Calculations on an In2Al3P5(100) slab [Imm2] (6.0 Å slab) with RPBE+D3(BJ) (remark: doubtful: it includes the strain energy of another functional's geometry) yield a surface energy of 1.3 J/m2.

Calculations on AlB2P3 [Cmc2_1] with DFT-PBE yield a volume of 14 Å³/atom.

Calculations on the (100) surface of Si2CGe [Pmn21] (10.0 Å film) with DFT-PBE yield a computed band gap of 0.4 eV.

With DFT-PBE, we obtain for an AgCuAl2O4(11-20) slab [P-6m2] (7.3 Å slab) a surface energy of 1.2 J/m2.

With DFT-PBEsol, we obtain for a ZrTi3N4(110) slab [P4/mmm] (10.8 Å slab) a surface energy of 1.4 J/m2.

Calculations on a (111)-oriented slab of Au (≈12 Å thick, Au → Pt substitution at the outermost Au sites) with DFT-PBEsol yield a mean distance to the nearest neighbour of 2.834 Å, a height between the outermost atoms of 9.234 Å and a distance from a replaced site to the nearest atom of the rest of the film of 2.822 Å.

With SevenNet-0 (machine-learned potential), we obtain for FePtNi4 [P3m1] an elastic constant C44 of 56.26 GPa.

Calculations on Sn substituting for As (site 1 of 4) in Al8As7Sb [C2] (3.57% Sn) with BLYP (remark: doubtful: the moment doesn't fit the electron count, so bands are partly filled on this k-mesh) yield a net spin moment of the cell of 0.812 μB and a largest spin moment on one atom of 0.227 μB.

With AM05, we obtain for the (11-20) surface of HfMoN2 [P-6m2] (8.8 Å film) (remark: doubtful: it includes the strain energy of another functional's geometry) a surface energy of 2.3 J/m2.

Calculations on an orthorhombic CaBr2(001) slab (8.6 Å slab) with DFT-PBEsol yield a surface energy of 0.3 J/m2.

In the lab, BiSeI (Pnma) shows an electron affinity of 4.1 eV (film, UPS ionisation energy minus the measured optical gap). Calculations on the (010) surface of BiSeI [Pnma] (6.3 Å film) with DFT (LDA) yield an electron affinity of 4.4 eV.

With rev-vdW-DF2, we obtain for SnWTe4 [P-6m2] a lattice constant a of 3.611 Å and a lattice constant c of 14.93 Å.